Formula; Space group; Case; Functional; Remark; Result; observed
rhombohedral PbIn₆; R-3, #148; -; r²SCAN; -; volume per atom 27.3 A^3/atom; -
tetragonal Al₂InSc₂; P4/mbm, #127; -; r²SCAN, quasi-harmonic to first order; -; "r2SCAN-calculated average linear thermal expansivity at room temperature 12.7 ppm/K; linear thermal expansivity α averaged from 300 K to 1000 K using the r2SCAN meta-GGA 13.6 ppm/K; r2SCAN-calculated mean Grüneisen constant at room temperature 1.552; isochoric temperature derivative of pressure at room temperature from r2SCAN 2.89 MPa/K"; -
cubic Fe₂HgO₄; Fd-3m, #227; -; r²SCAN+U; -; formation enthalpy -1.29 eV/atom; -
Ga2SeS; P3m1; -; HSE06; -; theoretical electronic band gap 1.54 eV; -
rhombohedral Pd₈GeTe₂; R3c, #161; -; r²SCAN; -; volume per atom 16.4 A^3/atom; -
Ga4Bi3As; P-43m; -; G0W0 from HSE06 with spin-orbit coupling; -; "E_inv (G0W0, negative for inverted bands) -1.17 eV; classification margin from one-shot GW 1.17 eV"; -
CuCd2BS4; I-4; (110) surface; r²SCAN; may be polar; surface energy per unit area 0.51 J m-2; -
triclinic V₂MgO₆; P-1, #2; -; r²SCAN; -; volume per atom 11.2 A^3/atom; V2MgO6 (C2/m): volume 11.28 Å³/atom (diffraction)
monoclinic FeSbTe; P2₁/c, #14; -; derived from AMSET without the carriers' screening of phonons (r²SCAN's bands fitted to HSE06's, with spin-orbit coupling), and from the phonons' Boltzmann equation (r²SCAN+rVV10); -; peak n-type ZT at 600 K with the lattice thermal conductivity scaled from 300 K 0.371; -
Y2CTe; R-3m; -; HSE06; -; formation enthalpy -1.04 eV/atom; -
PtGe2; Pnnm; (001) surface; r²SCAN; -; WF 4.71 eV; -
triclinic Al₂Ge₄O₁₂; P-1, #2; -; r²SCAN+rVV10; -; "ρ 3.94 g cm⁻³; energy above the convex hull of competing phases 141 meV per atom; cohesive energy 5.29 eV/atom"; -
monoclinic WY₂O₆; -; -; r²SCAN; -; "ρ 6.79 g cm⁻³; energy above the convex hull of competing phases -52 meV per atom; cohesive energy 7.02 eV/atom"; WY2O6 (P21/m): density 6630 kg/m³
tetragonal Ir₂Ta₂La; I4/mmm, #139; -; r²SCAN; -; "ρ 13.85 g cm⁻³; energy above the convex hull of competing phases -15 meV per atom; cohesive energy 7.47 eV/atom; DOS at the Fermi level 0.64 per eV per atom"; -
Hf2CuGe2; P4/mbm; -; r²SCAN; -; theoretical electronic band gap 0.00 eV; -
orthorhombic MnCaGeO₄; Pnma, #62; -; r²SCAN+U; -; volume per atom 13.5 A^3/atom; -
tetragonal CoNd₅Te₂; I4/mcm, #140; double counting: fixed, bands: r2scan, kelvin: 600; r²SCAN+DMFT at 600 K with a fixed double counting, paramagnetic, with an assumed rate for phonons; with mostly assumed scattering; "ρ_DMFT(600 K) 152 uOhm cm; thermopower at 600 K from DMFT -20.6 μV K⁻¹"; -
Nb6InSb; Pm-3; (221) surface; r²SCAN; -; WF 3.88 eV; -
half-Heusler BiNiEr; -; -; HSE06; 4f levels left out; theoretical electronic band gap 0.28 eV; -
AgPS3; C2/m; -; HSE06; -; theoretical direct gap Eg^dir 2.67 eV; -
Ta7W5; Cmmm; (120) surface; r²SCAN; -; surface energy per unit area 3.13 J m-2; -
Zn2VO4; Imma; -; r²SCAN; -; "ρ 5.53 g cm⁻³; energy above the convex hull of competing phases 25 meV per atom; cohesive energy 4.75 eV/atom"; Zn2VO4 (Fd-3m): density 5200 kg/m³
Hf5TiC6; C2/m; -; r²SCAN; -; formation enthalpy -1.04 eV/atom; -
orthorhombic Sr₃P₄; Fdd2, #43; -; HSE06; -; BTE-calculated κ_latt in the direction of easiest heat flow at room temperature (DFT-HSE06) 2.34 W/(m K); -
triclinic V₄O₇; P-1, #2; (120) surface; r²SCAN; -; surface energy per unit area 1.12 J m-2; -
tetragonal Ga₄RhNi₃; P4/mmm, #123; (110) surface, without spin polarization; PBEsol; -; WF 4.84 eV; -
zinc blende BePo; F-43m, #216; -; r²SCAN+rVV10; -; theoretical direct gap Eg^dir 2.24 eV; -
hexagonal ZnHf₄N₂; P6₃/mmc, #194; -; r²SCAN; -; "ρ 12.37 g cm⁻³; energy above the convex hull of competing phases 71 meV per atom; cohesive energy 6.45 eV/atom; DOS at the Fermi level 0.50 per eV per atom"; -
rhombohedral SnAsTe₃; R3m, #160; -; PBEsol; -; "ωln 8.3 meV; London penetration depth λL in the clean limit 55 nm; superconducting coherence length in the clean limit 232 nm; relative width of the superconducting gap distribution on the Fermi surface 38 %; λep⟨(ħω)²⟩ 73 meV²"; -
NdFe2Al; Pmma; -; r²SCAN+rVV10; -; "width of the hyperbolic energy window 0.00 eV; CIE 1976 a,b chroma 0.0; L* value 77; color coordinate a* 0.00; color coordinate b* 0.0; minimum principal-axis plasma energy ħω_p,min 2.72 eV"; -
CaGeO3; I41/a; -; r²SCAN; -; formation enthalpy -2.54 eV/atom; CaGeO3 (triclinic, P-1): formation enthalpy -1285.3 kJ/mol (298 K)
antiperovskite La3InO; Pm-3m; -; PBEsol; -; resistivity of a square wire of width 8 nm at room temperature 33.4 uOhm cm; -